| Crystal | Space group | System | Theory | Result | experiment |
|---|---|---|---|---|---|
| NdZnGa3 | I-4m2 | - | r²SCAN, harmonic | softest optical mode frequency at the Γ point (r2SCAN, negative for an unstable mode) 18 cm-1; ω_max(Γ) (r2SCAN, no LO-TO splitting) 248 cm-1; min. cell-doubling phonon freq. (r2SCAN, imaginary as negative) 14 cm-1; highest phonon frequency calculated with r2SCAN 254 cm-1 | - |
| MgCN2 | R-3m | - | r²SCAN+rVV10, harmonic | softest optical mode frequency at the Γ point (r2SCAN, negative for an unstable mode) 263 cm-1; ω_max(Γ) (r2SCAN, no LO-TO splitting) 2143 cm-1; min. cell-doubling phonon freq. (r2SCAN, imaginary as negative) 25 cm-1; largest imaginary phonon frequency (r2SCAN, given as negative, 0 if none) 0 cm-1; highest phonon frequency calculated with r2SCAN 2288 cm-1; average phonon frequency (r2SCAN) 600 cm-1 | - |
| AgCd2GaSe4 | Cm | element: Ag | r²SCAN+rVV10, harmonic | softest optical mode frequency at the Γ point (r2SCAN, negative for an unstable mode) 19 cm-1; ω_max(Γ) (r2SCAN, no LO-TO splitting) 260 cm-1; min. cell-doubling phonon freq. (r2SCAN, imaginary as negative) 16 cm-1; largest imaginary phonon frequency (r2SCAN, given as negative, 0 if none) 0 cm-1; highest phonon frequency calculated with r2SCAN 274 cm-1; average phonon frequency (r2SCAN) 128 cm-1 | - |
| ZrTaSi | I4/mmm | - | r²SCAN, harmonic | softest optical mode frequency at the Γ point (r2SCAN, negative for an unstable mode) 138 cm-1; ω_max(Γ) (r2SCAN, no LO-TO splitting) 351 cm-1; min. cell-doubling phonon freq. (r2SCAN, imaginary as negative) 12 cm-1; largest imaginary phonon frequency (r2SCAN, given as negative, 0 if none) 0 cm-1; highest phonon frequency calculated with r2SCAN 360 cm-1; average phonon frequency (r2SCAN) 213 cm-1 | - |
| kyawthuite (BiSbO4) | - | - | r²SCAN, harmonic | softest optical mode frequency at the Γ point (r2SCAN, negative for an unstable mode) 59 cm-1; ω_max(Γ) (r2SCAN, no LO-TO splitting) 774 cm-1; min. cell-doubling phonon freq. (r2SCAN, imaginary as negative) 33 cm-1; largest imaginary phonon frequency (r2SCAN, given as negative, 0 if none) 0 cm-1; highest phonon frequency calculated with r2SCAN 782 cm-1; average phonon frequency (r2SCAN) 351 cm-1 | highest zone-centre phonon 783 cm⁻¹ (powder, Raman) |
| Sb8Se3 | R-3m | - | r²SCAN+D4, harmonic | softest optical mode frequency at the Γ point (r2SCAN, negative for an unstable mode) 19 cm-1; ω_max(Γ) (r2SCAN, no LO-TO splitting) 187 cm-1; min. cell-doubling phonon freq. (r2SCAN, imaginary as negative) 13 cm-1; largest imaginary phonon frequency (r2SCAN, given as negative, 0 if none) 0 cm-1; highest phonon frequency calculated with r2SCAN 187 cm-1; average phonon frequency (r2SCAN) 102 cm-1 | - |
| Rh3CuAl2 | P4/mmm | element: Al | r²SCAN, harmonic | softest optical mode frequency at the Γ point (r2SCAN, negative for an unstable mode) 116 cm-1; ω_max(Γ) (r2SCAN, no LO-TO splitting) 374 cm-1; min. cell-doubling phonon freq. (r2SCAN, imaginary as negative) 64 cm-1; largest imaginary phonon frequency (r2SCAN, given as negative, 0 if none) 0 cm-1; highest phonon frequency calculated with r2SCAN 391 cm-1; average phonon frequency (r2SCAN) 216 cm-1 | - |
| MgAuIn | F-43m | - | r²SCAN, harmonic | softest optical mode frequency at the Γ point (r2SCAN, negative for an unstable mode) 128 cm-1; ω_max(Γ) (r2SCAN, no LO-TO splitting) 207 cm-1; min. cell-doubling phonon freq. (r2SCAN, imaginary as negative) 50 cm-1; largest imaginary phonon frequency (r2SCAN, given as negative, 0 if none) 0 cm-1; highest phonon frequency calculated with r2SCAN 216 cm-1; average phonon frequency (r2SCAN) 130 cm-1 | - |
| rock salt-derived Mg2NbN3 | C2/m | - | r²SCAN, harmonic | softest optical mode frequency at the Γ point (r2SCAN, negative for an unstable mode) -81 cm-1; ω_max(Γ) (r2SCAN, no LO-TO splitting) 706 cm-1; min. cell-doubling phonon freq. (r2SCAN, imaginary as negative) -116 cm-1; largest imaginary phonon frequency (r2SCAN, given as negative, 0 if none) -116 cm-1; highest phonon frequency calculated with r2SCAN 728 cm-1 | - |
| Ge3As2P | C2/m | - | r²SCAN+rVV10, harmonic | softest optical mode frequency at the Γ point (r2SCAN, negative for an unstable mode) 61 cm-1; ω_max(Γ) (r2SCAN, no LO-TO splitting) 370 cm-1; min. cell-doubling phonon freq. (r2SCAN, imaginary as negative) 22 cm-1; largest imaginary phonon frequency (r2SCAN, given as negative, 0 if none) 0 cm-1; highest phonon frequency calculated with r2SCAN 374 cm-1; average phonon frequency (r2SCAN) 199 cm-1 | - |
| ScNbP | Pnma | - | r²SCAN, harmonic | softest optical mode frequency at the Γ point (r2SCAN, negative for an unstable mode) 131 cm-1; ω_max(Γ) (r2SCAN, no LO-TO splitting) 379 cm-1; min. cell-doubling phonon freq. (r2SCAN, imaginary as negative) 74 cm-1; largest imaginary phonon frequency (r2SCAN, given as negative, 0 if none) 0 cm-1; highest phonon frequency calculated with r2SCAN 379 cm-1; average phonon frequency (r2SCAN) 241 cm-1 | - |
| Zn2Ge3O8 | C2/m | - | r²SCAN, harmonic | softest optical mode frequency at the Γ point (r2SCAN, negative for an unstable mode) 130 cm-1; ω_max(Γ) (r2SCAN, no LO-TO splitting) 743 cm-1; min. cell-doubling phonon freq. (r2SCAN, imaginary as negative) 46 cm-1; largest imaginary phonon frequency (r2SCAN, given as negative, 0 if none) 0 cm-1; highest phonon frequency calculated with r2SCAN 765 cm-1; average phonon frequency (r2SCAN) 407 cm-1 | - |